Calculated properties

DFT-LDA run on epsilon-Ag₃Sn (remark: doubtful: it includes the strain energy of another functional's geometry) finished: heat of formation = -0.03 eV/atom; vs lab value: formation enthalpy -18.8 kJ/mol (extrapolated from measurements at 327 to 427 K, at 298 K, by electromotive force measurements)
WC run on BP, (110) film, about 10 Å thick, with Sb for the outermost P finished: workfunction = 4.05 eV
SCAN run on fluorite-type nickel disilicide finished: electronic DOS in a window of about ±0.4 eV centered on the Fermi energy = 0.269 states/eV per atom
DFT (PBEsol) run on hexagonal LaYAuCuO₄ [P6̄m2] finished: a-axis length = 3.688 angstrom, lattice parameter c = 23.09 angstrom
SevenNet-l3i5+D3(BJ) (machine-learned potential) run on rhombohedral AlInO₃ [R3c] finished: isotropic shear modulus μ (Hill approximation) = 97.26 GPa, E_Hill = 245.8 GPa, single-crystal elastic constant C11 = 363.1 GPa, single-crystal elastic constant C12 = 151.6 GPa, single-crystal elastic constant C13 = 86.81 GPa, single-crystal elastic constant C33 = 240.1 GPa
RPBE run on (110) zincblende aluminium antimonide surface, thickness t = 13.1 Å finished: valence band maximum below the vacuum level = 4.89 eV; vs lab value: ionisation energy 5.15 eV (single crystal, (110) face, photoelectric threshold)
HSEsol run on orthorhombic Na₄CrSO₈ [Amm2] (remark: doubtful: it includes the strain energy of another functional's geometry) finished: E_mix (ref. Na₂CrO₄ and Na₂SO₄, both Cmcm) = 3.388 meV atom⁻¹
PET-OMat-S (machine-learned potential) run on B2 NiAl [Pm-3m], Pb substituting for Al, 1 in 16 finished: substitution energy E_sub = 3.09 eV
BLYP run on tetragonal SrCa₃Hg₂Sn₂ [P4̄m2] finished: S-wave velocity of the polycrystalline material = 2.036 km/s, θ_D^el = 213.2 K
rev-vdW-DF2 run on HfPtSe2Te2 [P3m1] finished: electronic DOS in a window of about ±0.4 eV centered on the Fermi energy = 0.212 states/eV per atom
DFT (PBE) run on SrCd2P2 [P-3m1] finished: a-axis length = 4.384 angstrom, lattice parameter c = 7.321 angstrom, density = 5.103 g cm⁻³, mean nearest-neighbour (NN) spacing = 2.755 angstrom, minimum interatomic distance = 2.661 angstrom; vs lab value: a = 4.338 Å (powder, Guinier X-ray diffraction)
DFT (PBE) run on orthorhombic NbTi₇Si₈ [Pmmm], Hf_Ti (site 2 of 5), 1/14 substitution finished: a-axis length = 4.326 angstrom, unit cell dimension b = 7.280 angstrom, lattice parameter c = 7.606 angstrom, average distance from the impurity site to the 12 nearest atoms = 2.839 angstrom, relative change in volume per atom = 1.420 %